Compound; Space group; Case; Functional; Remark; Result; observed
Ni₃Pt₃CoMn; P4̄m2; -; MACE-MPA-0 (machine-learned potential); -; volume 13.2 Å³/atom; -
trigonal Rb₂GeF₆; -; -; GGA-PBE; -; volume 16.9 Å³/atom; volume = 15.61 Å³/atom (diffraction)
SnCdO₃; C2/m; -1.2% axial strain in the [010] direction; r²SCAN; -; mean electron mass 0.21 m_e; -
Ga₂BiLaO₆; R3; -; BLYP; -; elastic Debye temperature 380.4 K; -
olivine MnLiAsO₄; -; +1% axial strain in the [001] direction; GGA-PBE; not the ground state; net moment 0.71 μB/atom; -
Al₄InP₅; R3m; -1% axial strain in the [0001] direction; GGA-PBE; -; calculated smallest direct gap 1.917 eV; -
Pt5Pd3Si8; Pm; at 1.5 GPa; PET-OMAD-S (machine-learned potential); -; volume 14.6 Å³/atom; -
B₆N₅P; R3; -; revPBE; -; hole mass (harmonic mean over directions) 1.352 m_e; -
TiZrGe₂; Cmmm; -; GGA-PBEsol; -; "density of states within about 0.2 eV of the Fermi level 0.494 states/eV per atom; mean Fermi velocity 3.374 10⁵ m/s"; -
Mo₂W₃N₅; Cm; biaxial ε∥ = +1%, (100) plane; r²SCAN; -; volume 10.3 Å³/atom; -
InGaAsSb; Pmm2; -; PET-OMAD-S (machine-learned potential); -; "shear modulus (Hill average) 24.70 GPa; Young's modulus (Hill average) 63.60 GPa; Poisson's ratio (Hill average) 0.287; Vickers hardness (empirical estimate) 3.730 GPa; longitudinal speed of sound in a polycrystal 3.852 km/s; transverse speed of sound in a polycrystal 2.104 km/s"; -
ZnMg₅S₆; Cmmm; -; r²SCAN; -; volume 17.3 Å³/atom; -
Sc3AlN4; Pmmm; -; MACE-MPA-0 (machine-learned potential); -; energy relative to the I4/mmm order -10.62 meV/atom; -
MnP-type PtGe; Pnma; +4.5% shear, axes [001] and [010]; LDA; -; "mean distance to the nearest neighbour 2.476 Å; shortest distance from Ge to its first shell of neighbours 2.476 Å; longest distance from Ge to its first shell of neighbours 2.656 Å"; -
GaBP₂; R3m; biaxial ε∥ = +2%, (0001) plane; HSE06@PBE; -; calculated band gap 1.42 eV; -
Ti₂CaSrO₆; I4̄2m; +1.5% shear, axes [100] and [001]; MACE-MPA-0 (machine-learned potential); -; "energy relative to the unstrained cell -1.712 meV/atom; shear stress 1.173 GPa"; -
In₂PSb; Pmn2₁; at the lattice parameters of In₂AsSb; GGA-PBE; -; calculated band gap 0.00 eV; -
1T-HfS2; P-3m1; -; PBE+D3(BJ); -; bulk modulus 40 GPa; bulk modulus = 31.9 GPa
open-framework Si (Si24); -; at 4 gigapascals; GGA-PBE; -; volume 21.0 Å³/atom; Si (Fd-3m) at ambient pressure: volume = 20.02 Å³/atom (300 K, diffraction)
TiSi₂C₂Sn; P3m1; -; LDA; -; density of states within about 0.2 eV of the Fermi level 0.491 states/eV per atom; -
AlGa2PAs2; Imm2; -; GFN1-xTB (tight binding); -; bulk modulus 59 GPa; -
LiNO3; R-3c; +1% uniaxial strain along [11-20]; PET-MAD-S 1.6 (machine-learned potential); -; volume 9.5 Å³/atom; -
ZnSiO₃; Ibam; +0.75% axial strain in the [100] direction; GGA-PBEsol; -; volume 14.0 Å³/atom; unstrained ZnSiO3 (C2/c): volume = 11.05 Å³/atom (diffraction)
EuGeSb₂; P3m1; at the lattice parameters of EuSiSb₂; GGA-PBEsol; doubtful; "density of states within about 0.2 eV of the Fermi level 0.894 states/eV per atom; spin polarisation near the Fermi level 24.71 %"; -